Calculated properties

* CuAu-ordered GaAlAs2 (P-4m2), -3% uniaxial strain along [100]: MACE-MPA-0 (machine-learned potential) volume per atom 23 A^3/atom
* In6P5As (C222, no. 21), +3% biaxial strain parallel to (001): PBEsol volume per atom 26 A^3/atom
* AuAg7InSn (Pm), -0.8% uniaxial strain along [001]: r²SCAN volume per atom 19 A^3/atom
* VMoSe5 (I4mm): PBE volume per atom 36 A^3/atom
* Sc2PBr (P4/mmm, no. 123), P = 8 GPa: PBE volume per atom 17 A^3/atom
* YCu2Lu (Fm-3m): PBE+U volume per atom 20 A^3/atom
* YScIn2N4 (Pmmm, no. 47), Pmm2 ordering, 62% unlike pairs: PBE volume per atom 13 A^3/atom
* orthorhombic tridymite (SiO2) (C2221, no. 20), +2% biaxial strain parallel to (001): r²SCAN volume per atom 15 A^3/atom; vs measured: unstrained SiO2 (C2221): volume = 15.08 Å³/atom (diffraction)
* B2 NiAl: PBEsol volume per atom 12 A^3/atom; vs measured: volume = 11.96 Å³/atom (diffraction)
* NbPtS4 (P2/m, no. 10): PBE+D3(BJ) volume per atom 19 A^3/atom
* Li2NbOsO6 (R3, no. 146), -1.2% biaxial strain parallel to (0001): LDA volume per atom 10 A^3/atom
* ordered In0.75Al0.25N (R3m, no. 160): MACE-MPA-0 (machine-learned potential) volume per atom 15 A^3/atom
* CoCuSi2 (Pmc21), +0.75% biaxial strain in the (001) plane: PBEsol volume per atom 12 A^3/atom
* ordered MoSe0.5Te1.5 (P3m1, no. 156): PBE+D3(BJ) volume per atom 23 A^3/atom
* gamma-InSe, P = 3 GPa: vdW-DF2 volume per atom 31 A^3/atom
* rocksalt HfN (Fm-3m, no. 225), P = 3 GPa: PBE volume per atom 12 A^3/atom; vs measured: HfN (Fm-3m) at ambient pressure: volume = 11.53 Å³/atom (diffraction)
* V3S4 (P63/m, no. 176), [11-20] axis strained uniaxially by +1.6%: r²SCAN volume per atom 17 A^3/atom; vs measured: unstrained V3S4 (P63/m): volume = 16.89 Å³/atom (100 K, diffraction)
* PbNb2O6 (R3, no. 146), +1% biaxial strain parallel to (0001): PBEsol volume per atom 14 A^3/atom; vs measured: unstrained PbNb2O6 (R3m): volume = 13.62 Å³/atom (diffraction)
* Ag5PS4Cl2 (Amm2, no. 38): PBEsol volume per atom 21 A^3/atom; vs measured: volume = 21.53 Å³/atom (diffraction)
* Zn3Ga (Immm, no. 71): PBE volume per atom 17 A^3/atom
* Ag: PET-OMat-S (machine-learned potential) volume per atom 18 A^3/atom; vs measured: volume = 17.05 Å³/atom (293 K, diffraction)
* ordered AlTe0.5Se0.5 (P3m1, no. 156): MACE-MPA-0+D3(BJ) (machine-learned potential) volume per atom 27 A^3/atom
* A15 V3Au (Pm-3n): PBEsol volume per atom 14 A^3/atom; vs measured: V3Au (Pm-3m): volume = 15.57 Å³/atom (diffraction)
* Pb2AsI (Amm2, no. 38), P = 2 GPa: LDA volume per atom 29 A^3/atom
* HfZrMo4N6 (C2/m, no. 12): PET-OMat-S (machine-learned potential) volume per atom 11 A^3/atom
* ordered Sn0.5Ge0.5 (P-3m1, no. 164): PBEsol volume per atom 29 A^3/atom
* KLaAu4O8 (I-4, no. 82), +2% biaxial strain parallel to (001): SevenNet-0 (machine-learned potential) volume per atom 15 A^3/atom
* Ni: SCAN volume per atom 10 A^3/atom; vs measured: volume = 10.94 Å³/atom (diffraction)
* hexagonal TaB2, +1.5% biaxial strain parallel to (0001): LDA volume per atom 9 A^3/atom; vs measured: unstrained TaB2 (P6/mmm): volume = 8.93 Å³/atom (diffraction)
* In3Ga4As3Sb4 (R3m, no. 160): MACE-MPA-0+D3(BJ) (machine-learned potential) volume per atom 29 A^3/atom
* NaLi2Sc3N3Cl3 (Cm, no. 8): r2SCAN+rVV10 volume per atom 15 A^3/atom
* LiCO2 (P21/c, no. 14): SevenNet-0 (machine-learned potential) volume per atom 10 A^3/atom